Calculated properties

orthorhombic TiVO4 [Pmn2_1, no. 31], using the VWO4 cell parameters; DFT-r2SCAN; longitudinal acoustic velocity (polycrystalline average): 6.538 km/s; transverse elastic wave velocity in the polycrystal: 3.851 km/s; Debye temperature derived from elastic moduli: 563.5 K
orthorhombic WV3O8 [Cmmm, no. 65]; PET-OMat-S (machine-learned potential); bulk elastic modulus: 189 GPa
tetragonal CrRu5Si4 [P4/mmm, no. 123]; DFT-PBEsol (remark: not the ground state); total magnetic moment per atom: 0.19 Bohr magnetons per atom
tetragonal V3Ru2 [P4/mmm, no. 123]; DFT-r2SCAN; electronic density of states near the Fermi level (within about 0.2 eV): 1.060 states/eV per atom
N-Nb2O5 [C2/m], -1.2% biaxial strain in the (001) plane; PET-OMat-S (machine-learned potential); atomic volume: 14.5 Å3/atom [measured: unstrained Nb2O5 (C2/c): volume = 11.91 Å³/atom (diffraction)]
AgCO3 [R-3c]; v2-sregTM; electronic density of states near the Fermi level (within about 0.2 eV): 0.512 states/eV per atom
Pt3CuNi4 [Pmm2]; MACE-MPA-0 (machine-learned potential); lowest optical phonon frequency at Γ (imaginary shown as negative): 46.50 cm^-1
monoclinic In4S2Se3Te [Pm, no. 6], at p = 3 GPa; HSE06+D3(BJ); theoretical smallest direct gap: 0.763 eV; median photon energy hν for optical transitions: 4.815 eV
Fe7Co [I4/mmm]; N12; atomic volume: 11.0 Å3/atom
orthorhombic Zr2NiRu [Pmc2_1, no. 26]; optB88-vdW; theoretical bandgap: 0.00 eV
hexagonal La5Zn3 [P6_3/mcm, no. 193]; DFT-r2SCAN (remark: doubtful: it includes the strain energy of another functional's geometry); E_form: -0.18 eV/atom
rhombohedral Ca2AuO2Cl [R-3m, no. 166]; DFT-PBEsol (remark: without LO-TO splitting); highest phonon wavenumber at q = 0 (without LO–TO splitting): 605 cm^-1